Calculated properties

Cu3Ga3Se4Br4 (P-4)
functional: r²SCAN, averaged at 300 K
direction-averaged hole mass: 1.64 m0

BaMg2Sb2 (P-3m1)
functional: r²SCAN, of the electrons alone, at long wavelengths
real part of the refractive index: 2.958
birefringence: 0.018

willemite-II Si3N4 (I-43d)
functional: r2SCAN
density ρ: 3.48 g/cc
energy above the convex hull of competing phases: 100 meV/atom
cohesive energy per atom: 5.92 eV atom⁻¹
experimental value: Si3N4 (phase not stated): density = 3.19 g/cm³ (theoretical density); Si3N4 (α, P31c): cohesive energy = 3993.2 kJ/mol, or 5.9124 eV per atom

Tl4BaV2O8 (Cmc21)
functional: r²SCAN+rVV10
calculated minimum direct energy gap: 3.01 eV

hexagonal Rh3 W1 (P63/mmc)
functional: r2SCAN
net magnetization: 0.00 μB per atom

RbBr2Cl (R3m)
functional: r²SCAN+rVV10
density ρ: 3.72 g/cc
energy above the convex hull of competing phases: 40 meV/atom
cohesive energy per atom: 2.43 eV atom⁻¹

tetragonal Ga2 Ge2 K1 (I4/mmm)
functional: r²SCAN+rVV10
average volume per atom: 21.8 Å3/atom

trigonal Cu2 K1 P2 Sr1 (P-3m1)
functional: r2SCAN
average volume per atom: 21.7 Å3/atom

trigonal Br6 Li2 Pd1 (P-31m)
functional: rev-vdW-DF2
net magnetization: 0.00 μB per atom

wurtzite MgS (P63mc)
functional: r2SCAN
maximum thickness-mode coupling k_t² for longitudinal bulk acoustic waves: 6.7 %
piezoelectric charge coefficient d33 along the direction of its maximum: 12.4 pC/N
largest e33 over all crystal orientations: 0.61 C/m²
maximum effective transverse piezoelectric coefficient e31,f: 0.55 C/m²
largest g33 over all crystal orientations: 178.0 mV m/N
highest thin-film figure of merit for energy harvesting (e31,f²/ε): 4.8 GPa

Na3SBr (Pm-3m), gap: HSE06, wavelength: 589, thickness: 500
functional: r²SCAN with independent particles and HSE06's gap, at 589 nm
n(589 nm): 1.75
589 nm birefringence: 0.000

rhombohedral Ba1 Cs1 F3 (R3c)
functional: r2SCAN
formation energy per atom: -3.59 eV atom⁻¹

hexagonal Cu1 S1 (P-6m2)
functional: r2SCAN
plasma energy (minimum over polarisation directions): 1.44 eV
solar absorptance of a flat surface: 61 %
daylight transmittance at a film thickness of 200 nm: 7 %

LuRe2Si2 (I4/mmm)
functional: r²SCAN, from the optical spectrum
free-carrier plasma energy: 5.26 eV

orthorhombic K16 O9 (Immm)
functional: r²SCAN with independent particles and HSE06's gap
ε∞ (IPA): 2.82
Abbe number (νd): 16.2
polarization-dependent absorption edge shift: 0.01 eV
maximum theoretical power conversion efficiency (PCE) of a solar absorber layer 500 nm thick: 1.1 %
α at λ = 589 nm: 0.00 per μm

orthorhombic H3 Li5 O4 (Ama2)
functional: r2SCAN
formation energy per atom: -1.70 eV atom⁻¹

paraguanajuatite (Bi2Se3)
functional: r²SCAN+rVV10
density ρ: 7.48 g/cc
energy above the convex hull of competing phases: -72 meV/atom
cohesive energy per atom: 3.08 eV atom⁻¹
experimental value: density = 7.51 g/cm³ (tetradymite), cohesive energy = 2.62 eV per atom (heats of formation)

cubic In3 Mg1 (Pm-3m)
functional: linear response in PBEsol
total EPC strength: 0.57

rhombohedral Ge1 P2 S6 Zn1 (R3)
functional: r²SCAN+D4
average volume per atom: 22.2 Å3/atom

rhombohedral As2 Be3 Ni3 (R-3m)
functional: r2SCAN
formation energy per atom: -0.16 eV atom⁻¹

tetragonal Br1 Cr1 S1 (P42/mmc)
functional: r²SCAN+rVV10
average volume per atom: 21.2 Å3/atom

trigonal Ge2 Pt2 Zn1 (P-3m1)
functional: r2SCAN
solar absorptance of a flat surface: 40 %
plasmonic FOM (−Re ε/Im ε) at 633 nm: 0.00
reflectance R at λ = 633 nm: 58 %
daylight transmittance at a film thickness of 10 nm: 16 %
absolute reflectance anisotropy between polarizations at 633 nm: 9 points

orthorhombic As2 S2 Se1 (Pna21)
functional: r²SCAN+D4
average volume per atom: 25.8 Å3/atom

rhombohedral Ag3 As2 K3 (R-3m)
functional: HSE06
calculated bandgap: 1.82 eV

tetragonal I2 Sb1 (P4/nbm)
functional: r²SCAN+D4
highest zero-field quadrupole resonance frequency of antimony-121: 146.7 MHz

monoclinic Cs2 O7 U2 (C2/m), gap: HSE06, wavelength: 589, thickness: 500
functional: an independent-particle absorption spectrum (PBEsol, shifted to HSE06's gap)
calculated blueshift of the optical absorption onset from the electronic band gap: 0.43 eV
polarization-dependent absorption edge shift: 0.77 eV
α at λ = 589 nm: 0.00 per μm
maximum theoretical power conversion efficiency (PCE) of a solar absorber layer 500 nm thick: 0.2 %
n(589 nm): 2.00
589 nm birefringence: 0.114

orthorhombic Cl9 P1 Te1 (Ima2)
functional: r²SCAN+D4
net magnetization: 0.00 μB per atom

NaAg(IO3)2 (P21/c)
functional: r2SCAN
calculated bandgap: 2.97 eV

orthorhombic Cs1 Cu1 Hf1 Te3 (Cmcm)
functional: r²SCAN+rVV10
average volume per atom: 31.6 Å3/atom

rhombohedral B1 Be2 Cs1 F2 O3 (R32)
functional: r2SCAN
average volume per atom: 13.6 Å3/atom
experimental value: volume = 13.58 Å³/atom (293 K, diffraction)

KSeCN (P21/c)
functional: HSE06
calculated minimum direct energy gap: 4.95 eV

orthorhombic O4 Sn1 Zr1 (Pmmm)
functional: r²SCAN+rVV10
density ρ: 6.10 g/cc
cohesive energy per atom: 6.31 eV atom⁻¹